Formula, Symmetry, Case, Functional, Remark, Result, measured
AuCdPb₈, No. 21, -, GGA-PBEsol, -, density 11.37 g/cm³; mean distance to the nearest neighbour 2.956 Å; lattice constant a 6.916 Å; lattice constant b 11.97 Å; lattice constant c 6.939 Å; mean distance from the Pb site to its 4 nearest neighbours 3.106 Å, -
Ag₃Pt, No. 221, +1.5% biaxial strain in the (001) plane, r²SCAN, -, density 12.84 g/cm³; mean distance to the nearest neighbour 2.856 Å; shortest distance from Ag to its first shell of neighbours 2.856 Å; longest distance from Ag to its first shell of neighbours 2.910 Å; strain normal to the (001) plane -2.327 %, -
LuTe, P-6m2, -, GGA-PBEsol, -, density 9.461 g/cm³; mean distance to the nearest neighbour 3.011 Å; lattice constant a 3.947 Å; lattice constant c 3.935 Å; shortest distance from Lu to another atom 3.011 Å, -
W₂ZrTiN₄, No. 25, -, GGA-PBEsol, -, density 11.39 g/cm³; mean distance to the nearest neighbour 2.148 Å; lattice constant a 3.030 Å; lattice constant b 4.296 Å; lattice constant c 6.303 Å; mean distance from the W site to its 6 nearest neighbours 2.171 Å, -
CuAu-I-type MnNi, -, -, GGA-PBE, -, density 7.774 g/cm³; mean distance to the nearest neighbour 2.513 Å; lattice constant a 2.998 Å; lattice constant c 2.700 Å; mean distance from the Ni site to its 12 nearest neighbours 2.625 Å, "a = 2.6, c = 3.55 Å (L1_0, small primitive tetragonal cell)"
Hf₂SSeTe₂, No. 156, -, rev-vdW-DF2, -, density 7.508 g/cm³; mean distance to the nearest neighbour 2.699 Å; lattice constant a 3.795 Å; lattice constant c 12.83 Å; mean distance from the Hf site to its 6 nearest neighbours 2.747 Å, -
GeSnO₄, No. 173, -, GGA-PBEsol, -, density 3.457 g/cm³; mean distance to the nearest neighbour 1.773 Å; lattice constant a 5.393 Å; lattice constant c 9.741 Å; mean distance from the Sn site to its 4 nearest neighbours 1.939 Å, -
Sc₃AlO₆, No. 8, -, GGA-PBE, -, density 3.439 g/cm³; mean distance to the nearest neighbour 1.922 Å; lattice constant a 13.04 Å; lattice constant b 3.216 Å; lattice constant c 6.089 Å; β of the conventional cell 102.8 °, -
ZrAuPb₂, No. 129, -, GGA-PBEsol, -, density 12.80 g/cm³; mean distance to the nearest neighbour 3.023 Å; lattice constant a 4.435 Å; lattice constant c 9.267 Å; mean distance from the Au site to its 12 nearest neighbours 3.045 Å, -
rock-salt SrO, Fm-3m, -1% uniaxial strain along [001], GGA-PBEsol, -, density 5.116 g/cm³; mean distance to the nearest neighbour 2.541 Å; shortest distance from O to its first shell of neighbours 2.541 Å; longest distance from O to its first shell of neighbours 2.572 Å; mean transverse strain 0.210 %, "unstrained SrO (cubic, Fm-3m): density = 5.1 g/cm³ (298 K)"
LaNaO₂, No. 166, -, GGA-PBE, -, density 3.955 g/cm³; mean distance to the nearest neighbour 2.235 Å; lattice constant a 3.777 Å; lattice constant c 19.77 Å; mean distance from the Na site to its 2 nearest neighbours 2.160 Å, -
GaInN₂, No. 8, -, GGA-PBEsol, -, density 7.922 g/cm³; mean distance to the nearest neighbour 2.118 Å; lattice constant a 16.39 Å; lattice constant b 3.136 Å; lattice constant c 5.516 Å; β of the conventional cell 109.4 °, -
fcc Fe, Fm-3m, -, GGA-PBE, not the ground state; doubtful, density 8.804 g/cm³, "density = 7.65 g/cm³ (γ, fcc, high-temperature phase)"
KLiTa₂S₆, No. 65, -, r²SCAN, -, density 4.698 g/cm³; mean distance to the nearest neighbour 2.528 Å; lattice constant a 9.274 Å; lattice constant b 9.384 Å; lattice constant c 4.876 Å; mean distance from the K site to its 4 nearest neighbours 2.995 Å, -
InSb₃Se₃Te₃, No. 8, -, PBE+D3(BJ), -, density 6.246 g/cm³; mean distance to the nearest neighbour 2.761 Å; lattice constant a 14.67 Å; lattice constant b 4.056 Å; lattice constant c 9.862 Å; β of the conventional cell 94.67 °, -
GeSi4C5, R3m, -, GGA-PBE, -, density 3.756 g/cm³; mean distance to the nearest neighbour 1.904 Å; lattice constant a 3.126 Å; lattice constant c 38.41 Å; mean distance from the Ge site to its 4 nearest neighbours 1.956 Å, -
HfSi₂O₆, No. 21, -, GGA-PBE, -, density 3.534 g/cm³; mean distance to the nearest neighbour 1.664 Å; lattice constant a 5.213 Å; lattice constant b 9.901 Å; lattice constant c 6.020 Å; mean distance from the Hf site to its 4 nearest neighbours 1.947 Å, -
Hf₂NbN₃, No. 164, -, GGA-PBEsol, -, density 12.32 g/cm³; mean distance to the nearest neighbour 2.213 Å; lattice constant a 3.154 Å; lattice constant c 7.691 Å; mean distance from the Hf site to its 6 nearest neighbours 2.226 Å, -
B2 PdMg, -, -, GGA-PBEsol, -, density 6.974 g/cm³; mean distance to the nearest neighbour 2.724 Å; lattice constant a 3.146 Å; mean distance from the Mg site to its 8 nearest neighbours 2.724 Å, a = 3.16 Å (diffraction)
Ta3Mo3N4, P4mm, -, GGA-PBEsol, -, density 12.94 g/cm³; mean distance to the nearest neighbour 2.156 Å; lattice constant a 3.018 Å; lattice constant c 12.49 Å; mean distance from the Mo site to its first shell of neighbours 2.173 Å, -
TiO₂, No. 20, -, GGA-PBE, -, density 1.788 g/cm³; mean distance to the nearest neighbour 1.819 Å; lattice constant a 5.945 Å; lattice constant b 10.30 Å; lattice constant c 9.693 Å; mean distance from the Ti site to its 4 nearest neighbours 1.819 Å, TiO2 (phase not stated): density = 4.26 g/cm³ (theoretical density)
Cr₃MnAs₄, No. 10, -, GGA-PBEsol, -, density 6.984 g/cm³; mean distance to the nearest neighbour 2.474 Å; lattice constant a 5.457 Å; lattice constant b 3.579 Å; lattice constant c 6.216 Å; β of the conventional cell 90.03 °, -
Al2ZnSnO6, P-6m2, -, GGA-PBEsol, -, density 5.006 g/cm³; mean distance to the nearest neighbour 1.950 Å; lattice constant a 3.289 Å; lattice constant c 11.83 Å; mean distance from the Al site to its 3 nearest neighbours 1.972 Å, -
Ta₂RuN₃, No. 143, -, r²SCAN, -, density 12.37 g/cm³; mean distance to the nearest neighbour 2.066 Å; lattice constant a 5.183 Å; lattice constant c 5.830 Å; mean distance from the Ru site to its first shell of neighbours 2.141 Å, -